Calculated properties

Zn4B6O13 (space group #217) | HSE06 | calculated direct band gap: 5.64 eV; vs expt.: band gap = 5.71 eV (UV cutoff edge in transmission)
CaLa2Te4 (space group #122) | r²SCAN | calculated direct band gap: 1.60 eV
Mg3NbO5 (space group #1) | r²SCAN | calculated direct band gap: 1.56 eV
Zr2(BO4)(PO4) (space group #82) | HSE06 | calculated direct band gap: 5.03 eV
Cs4NaPbNS3 (space group P1) | HSE06 | calculated direct band gap: 1.47 eV | crystal density: 3.92 g/cm³
KFeF4 (space group #62) | r2SCAN+U | calculated direct band gap: 3.62 eV
LiAl(CO3)2·10H2O (space group #2) | HSE06 | calculated direct band gap: 7.00 eV
SrScF5 (space group #2) | r²SCAN | calculated direct band gap: 6.37 eV